DFT results

Compound	Space group	Theory	Volume [Å³ per atom]	expt.
Au2AgSn	Fm-3m	DFT-PBEsol	18.7	-
HfTiMo2Si4 (hafnium titanium molybdenum silicide)	C2/m, No. 12	DFT-PBEsol	15.1	-
orthorhombic PtSi	Pnma	DFT-r2SCAN	15.1	volume 14.95 Å³/atom (diffraction)
thallium gallium ditelluride (TlGaTe2)	I4/mcm, No. 140	DFT-PBE	32.1	volume 30.48 Å³/atom (diffraction)
beta-InGaO3	-	PET-MAD-S 1.6 (machine-learned potential)	12.3	InGaO3 (P63/mmc): volume 11.42 Å³/atom (diffraction)
Sn4TeSe3	Pm-3m	PET-MAD-S 1.6 (machine-learned potential)	28.8	-
Mg6SSe2Te3	Cm, No. 8	PBE+D3(BJ)	29.2	-
CdIn4As4S	R3m, No. 160	PET-OMAD-S (machine-learned potential)	27.6	-
Li8H6O6BrCl	Pm, No. 6	SevenNet-0 (machine-learned potential)	12.0	-
CuAu-ordered GaSb0.5As0.5	P-4m2, No. 115	PBE+D3(BJ)	25.9	-
SrIn2P2 (strontium indium phosphide)	P63/mmc, No. 194	PET-OMAD-S+D3(BJ) (machine-learned potential)	24.7	volume 25.86 Å³/atom (90 K, diffraction)
Sr3Zn4Sb4 (strontium zinc antimonide)	Immm, No. 71	DFT-PBEsol	25.5	-
Rb2PtC2	P-3m1	PET-OMat-S (machine-learned potential)	27.1	volume 26.08 Å³/atom (diffraction)
BAlAs2	P3m1, No. 156	DFT-PBEsol	18.1	-
ZrPtSi (zirconium platinum silicide)	Pnma, No. 62	PET-OMat-S (machine-learned potential)	16.5	volume 16.17 Å³/atom (295 K, diffraction)
Ge9Sn2C	Cm, No. 8	DFT-PBEsol	22.3	-